Volume: calculated and measured

Na2BaSi2O6 (P21). Calculations give 14.06 Å³/atom with DFT (r2SCAN) and 13.81 Å³/atom with r²SCAN+rVV10. In the lab it is 14.02 Å³/atom (diffraction).

C10H6CrO5 (P-1). Calculations give 10.61 Å³/atom with r²SCAN+rVV10. Experiment gives 11.36 Å³/atom (208 K, diffraction).

C3H9SBr (P21/m). Calculations give 10.32 Å³/atom with r²SCAN+rVV10. Measurements give 11.15 Å³/atom (293 K, diffraction).

C6H7NS (Pc). Calculations give 9.88 Å³/atom with r²SCAN+rVV10. In the lab it is 10.44 Å³/atom (203 K, diffraction).

Ce(H2PO2)3·H2O (P-1). Calculations give 11.25 Å³/atom with r²SCAN+rVV10. Measurements give 11.68 Å³/atom (diffraction).

LaCrGe3 (P63/mmc). Calculations give 18.37 Å³/atom with DFT (PBEsol), 19.83 Å³/atom with DFT (r2SCAN) and 19.23 Å³/atom with DFT (PBE). Experiment gives 19.20 Å³/atom (295 K, diffraction).

CH8GaN (C2/c). Calculations give 9.36 Å³/atom with r²SCAN+rVV10. Experiment gives 10.07 Å³/atom (150 K, diffraction).

C10H9BrO3 (P21). Calculations give 10.42 Å³/atom with r²SCAN+rVV10. Measurements give 10.93 Å³/atom (173 K, diffraction).